{"compound": "A15 V3Ir", "space_group": "Pm-3n", "system": "under uniaxial strain of +1.5% in the [001] direction", "experiment": "unstrained V3Ir (Pm-3n): volume 13.70 Å³/atom (diffraction)", "method": "DFT-r2SCAN", "volume [Å³ per atom]": 13.6}
{"compound": "rhombohedral Ni3C (nickel carbide)", "space_group": "R-3c", "system": "+1.2% equibiaxial strain in (0001)", "method": "DFT-HSE06", "volume [Å³ per atom]": 9.6}